Computed values

Formula  Symmetry  measured  Theory  Theoretical bandgap energy [eV]
CuNaO  I4/mmm, no. 139  -  HSE06  2.66
Hg11Mg4MoSe16  Fmm2, no. 42  -  r2SCAN+rVV10  0.00
SeTe  P1, no. 1  Se0.5Te0.5 (alloy, P3121): optical gap 0.75 eV (approximate, nominal composition, optical absorption)  HSE06 with spin-orbit coupling  0.86
SbSc5Te5  C2/m, no. 12  -  HSE06  0.00
zinc-blende InSb  F-43m  band gap 0.17 eV (zincblende, 300 K)  HSE06+D3  0.61
cubic SrZrO3  Pm-3m  -  DD-r2SCANH with spin-orbit coupling  5.89
ScSbS3  R3m  -  HSE06  1.71
AgGaSSe  Cc, no. 9  AgGaSSe (alloy, I-42d): band gap 2.33 eV (nanostructure, UV-vis absorption edge extrapolation)  DD-r2SCANH with spin-orbit coupling  2.11
defect stannite HgIn2Te4  -  band gap 0.9 eV (defect stannite, single crystal, 300 K, direct, E perpendicular to c, electroreflectance)  DD-r2SCANH with spin-orbit coupling  1.05
Na2O6SiTe  R3, no. 146  -  HSE06  5.40
O8SnTi3  Cmmm, no. 65  -  DD-r2SCANH with spin-orbit coupling  3.65
TlPO4  Cmcm  -  HSE06  2.57
B4BaSe7  Pmn2_1, no. 31  -  r²SCAN  2.57
Cl4K2Mg  I4/mmm, no. 139  -  r2SCAN+rVV10  5.69
Zr2SbN2  P63/mmc  -  HSE06  0.00
GaAlO2  Ima2  -  r²SCAN  1.74